Formula; Space group; observed; Functional; Mean atomic volume [Å³ per atom]
akatoreite (Mn9Al2Si8O24(OH)8); -; volume = 10.39 Å³/atom (diffraction); r2SCAN+U; 10.4
monoclinic Ni2FeSe4; C2/m; -; r²SCAN; 17.9